Calculated properties

Calculations on tetragonal NaBiTi2O6 (space group I4mm, #107) with r2SCAN meta-GGA yield a theoretical bandgap energy of 2.93 eV. When Na0.5Bi0.5TiO3 (alloy, R3c) is measured, the optical gap is 3.03 eV (ceramic, direct-gap Tauc extrapolation, UV-visible Tauc plot).
Calculations on monoclinic Na4Be2O(BO3)2 (space group C2, #5) with r2SCAN meta-GGA yield a theoretical bandgap energy of 4.48 eV.
With r²SCANh, we obtain for CsKCoO3 (space group P21/m) a theoretical bandgap energy of 2.56 eV.
Calculations on Bi2Si2O7 (space group P-1) with HSE06 hybrid DFT yield a theoretical bandgap energy of 4.84 eV.
Calculations on Fe2SeS3 (space group R-3) with HSE06 hybrid DFT yield a theoretical bandgap energy of 1.84 eV.
Calculations on tetragonal SiAs2S5 (space group P-421m, #113) with HSE06 hybrid DFT yield a theoretical bandgap energy of 3.08 eV.
Calculations on monoclinic Ca2BCN (space group Cm, #8) with DD-RSH-CAM yield a theoretical bandgap energy of 2.27 eV.
With HSEsol, we obtain for monoclinic KYSiS4 (space group P21, #4) a theoretical bandgap energy of 3.77 eV.
Calculations on triclinic NiGa3S6 (space group P1, #1) with r2SCAN meta-GGA yield a theoretical bandgap energy of 0.47 eV.
With HSE06 hybrid DFT, we obtain for orthorhombic CsYHgSe3 (space group Cmcm, #63) a theoretical bandgap energy of 2.36 eV. When it is measured, the band gap is 2.54 eV (orthorhombic, single crystal, (001) face, measured on (001) crystal face).
Calculations on monoclinic KAlS2 (space group C2/c, #15) with HSEsol yield a theoretical bandgap energy of 4.48 eV.
With DFT (PBE), we obtain for tetragonal Eu2Zn2S3F2 (space group I-4m2, #119) a theoretical bandgap energy of 0.00 eV.
Calculations on Ra2YInO5 (space group P4/nmm) with HSE06 hybrid DFT yield a theoretical bandgap energy of 3.24 eV.
With HSE06 hybrid DFT, we obtain for Ag3SiF7 (space group Cm) a theoretical bandgap energy of 3.41 eV.
With r2SCAN meta-GGA, we obtain for monoclinic NaCo3Se6 (space group Cm, #8) a theoretical bandgap energy of 0.00 eV.
With HSE06 hybrid DFT, we obtain for rhombohedral Li3BO3 (space group R3, #146) a theoretical bandgap energy of 6.90 eV.
Calculations on rhombohedral KCaCl3 (space group R-3, #148) with r²SCAN+rVV10 yield a theoretical bandgap energy of 6.21 eV.
With HSE06 hybrid DFT, we obtain for hexagonal SrAgAs (space group P63/mmc, #194) a theoretical bandgap energy of 0.36 eV.
With r2SCAN meta-GGA, we obtain for CrMn (space group Fd-3m) a theoretical bandgap energy of 0.00 eV.
Calculations on orthorhombic NbON (space group Pmmn, #59) with r²SCAN+rVV10 yield a theoretical bandgap energy of 1.35 eV. In experiments on NbON (P21/c), the optical gap is 2.1 eV (at an unstated temperature, on a film).
Calculations on monoclinic TlMn3O6 (space group C2/m, #12) with HSE06 hybrid DFT yield a theoretical bandgap energy of 1.88 eV.
With HSE06 hybrid DFT, we obtain for KHCO3 (space group P21/c) a theoretical bandgap energy of 7.20 eV.
Calculations on monoclinic NaLa2OsO6 (space group P21/c, #14) with DFT (PBE) yield a theoretical bandgap energy of 0.79 eV.
Calculations on CaMgP2Se6 (space group P-31c) with an optimally tuned hybrid with spin-orbit coupling yield a theoretical bandgap energy of 3.83 eV.
With r2SCAN meta-GGA, we obtain for tetragonal Cs3LiPb5 (space group I4mm, #107) a theoretical bandgap energy of 0.77 eV.
Calculations on orthorhombic CsRbCuSb (space group Ama2, #40) with HSE06 hybrid DFT yield a theoretical bandgap energy of 1.89 eV.
With HSE06 hybrid DFT, we obtain for sulvanite Cu3NbTe4 a theoretical bandgap energy of 1.54 eV.
With r2SCAN meta-GGA, we obtain for CuFe2VS4 (space group P-42m) a theoretical bandgap energy of 0.82 eV.
Calculations on cubic Ra2HgGe (space group Fm-3m, #225) with r²SCAN+rVV10 yield a theoretical bandgap energy of 0.00 eV.
With r2SCAN meta-GGA, we obtain for hexagonal YPt2Al (space group P63/mmc, #194) a theoretical bandgap energy of 0.00 eV.
With HSE06 hybrid DFT, we obtain for orthorhombic Pt3Br2Cl4 (space group Immm, #71) a theoretical bandgap energy of 1.93 eV.
Calculations on Lu2ThPd2 (space group R-3) with r2SCAN meta-GGA yield a theoretical bandgap energy of 0.00 eV.